DFT results

At the PBEsol level, Zr2IrRu3 (R-3m) shows a volume of 16.1 Å^3/atom.

At the HSE06 level, InGa3Al2As2Sb4 (P1) (P1 order with 50% unlike pairs) shows a volume of 27.8 Å^3/atom.

According to PET-OMAD-S+D3(BJ) (machine-learned potential), MgBeSnPbP4 (Aem2) has a volume of 21.8 Å^3/atom.

At the PBEsol level, KB2SbO6 (R-3) shows a volume of 12.6 Å^3/atom. Experiment gives KB2SbO6 (Cc) a volume of 12.15 Å³/atom (293 K, diffraction).

At the r2SCAN level, TiPdAu (I4mm) (-3% uniaxial strain along [110]) shows a volume of 15.8 Å^3/atom.

At the TM level, Au2InSn (P4/mmm) shows a volume of 20.5 Å^3/atom.

According to PET-OMat-S (machine-learned potential), ordered Ga0.6Al0.4As0.8Sb0.2 (Cm) has a volume of 24.9 Å^3/atom.

According to MACE-MPA-0 (machine-learned potential), Fe6Si (R-3m) (at 2.5 GPa) has a volume of 11.4 Å^3/atom.